Computed values

Calculations on B1 PbTe (under uniaxial strain of +1% in the [001] direction) with PW91 yield an average volume per atom of 35.4 Å3/atom. In experiments on unstrained PbTe (Fm-3m), the volume is 33.36 Å³/atom (120 K, diffraction).
Calculations on CsKHfF6 (space group P3m1, No. 156) with DFT-PBEsol yield an average volume per atom of 17.9 Å3/atom.